crystal, space group, functional, result, lab value
C6H5Cl3Se, P-1, r²SCAN+rVV10, mean atomic volume 13.5 Å^3/atom, "volume = 13.81 Å³/atom (203 K, diffraction)"
Rb2Ag2SnTe4, Fmm2, HSE, theoretical direct band gap 1.11 eV; theoretical energy gap including spin-orbit interaction 1.07 eV; theoretical smallest direct gap including spin–orbit coupling (SOC) 1.11 eV, -
Co2RhIr3, R-3m, r²SCAN, cobalt 3d occupation number per atom 7.6; normalized first moment of the occupied Co 3d projected density of states about E_F -2.97 eV; rhodium 4d occupation number per atom 8.2; normalized first moment of the occupied Rh 4d projected density of states about E_F -3.37 eV; iridium 5d occupation number per atom 7.9; normalized first moment of the occupied Ir 5d projected density of states about E_F -3.77 eV, -
Nb3Cr2Ru, P4/mmm, r²SCAN, R at λ = 450 nm 59 %; R at λ = 550 nm 61 %; R at λ = 633 nm 60 %; R at λ = 650 nm 59 %, -